According to r2SCAN+rVV10, orthorhombic CsHO in Pnma has an average volume per atom of 18 Å^3/atom.
According to DFT (r2SCAN), SrLa2Ag6 in P6/mmm has an average volume per atom of 25 Å^3/atom.
According to hybrid DFT (HSE06), orthorhombic Hg2BeTe3 in Cmc2_1 has an average volume per atom of 30 Å^3/atom.
At the DFT (r2SCAN) level, trigonal SnPbMgSe3 in P3m1 shows an average volume per atom of 26 Å^3/atom.
At the DFT-PBEsol level, hexagonal Fe3HoB2 in P6/mmm shows an average volume per atom of 11 Å^3/atom.
According to MACE-MPA-0 (machine-learned potential), fluorite NpO2 has an average volume per atom of 13 Å^3/atom. In experiments on NpO2 (Fm-3m), the volume is 13.37 Å³/atom (diffraction).
At the r2SCAN+SOC level, tetragonal AlZnZr2 in I4/mmm shows an average volume per atom of 19 Å^3/atom.
According to r2SCAN+D3(BJ), Y2Rh2Zn in Immm has an average volume per atom of 19 Å^3/atom.
At the r2SCAN+SOC level, Ag4Al3 in R3 shows an average volume per atom of 16 Å^3/atom.
At the DFT (r2SCAN) level, orthorhombic AlZr2HfN in Cmcm shows an average volume per atom of 17 Å^3/atom.
At the PET-OMat-S (machine-learned potential) level, tetragonal Co2RhIr in I-4m2 shows an average volume per atom of 12 Å^3/atom.
According to DFT (r2SCAN), spinel Sc2MgSe4 has an average volume per atom of 25 Å^3/atom.
At the hybrid DFT (HSE06) level, orthorhombic ordered Mg0.4Cd0.6S in Imm2 shows an average volume per atom of 24 Å^3/atom.
At the PET-OMAD-S (machine-learned potential) level, tetragonal In2SbBi in I-42d shows an average volume per atom of 36 Å^3/atom.
At the HSEsol level, tetragonal Pt2Mo2Ti3Ta in I4mm shows an average volume per atom of 15 Å^3/atom.
According to SOGGA, monoclinic CoCdLi2N2 in Cm has an average volume per atom of 11 Å^3/atom.
At the vdW-DF3-opt2 level, orthorhombic ordered In0.25Al0.75As in Pmm2 shows an average volume per atom of 24 Å^3/atom.
According to DFT-PBEsol, orthorhombic RhCoRu in Pmm2 has an average volume per atom of 12 Å^3/atom.
At the rev-vdW-DF2 level, monoclinic TaZrHfTiSe8 in Cm shows an average volume per atom of 23 Å^3/atom.
According to DFT (LDA), ZrAu2 in I4/mmm has an average volume per atom of 18 Å^3/atom.
According to MACE-MPA-0 (machine-learned potential), Ti2V2Cr in Fmmm has an average volume per atom of 14 Å^3/atom.
At the DFT (r2SCAN) level, orthorhombic GaAlPt3Ag in Pmc2_1 shows an average volume per atom of 15 Å^3/atom.
At the rVV10 level, rhombohedral NbSeTe in R3m shows an average volume per atom of 25 Å^3/atom.
At the PET-MAD-S 1.6 (machine-learned potential) level, orthorhombic AgCu3RbFr3 in Fmmm shows an average volume per atom of 41 Å^3/atom.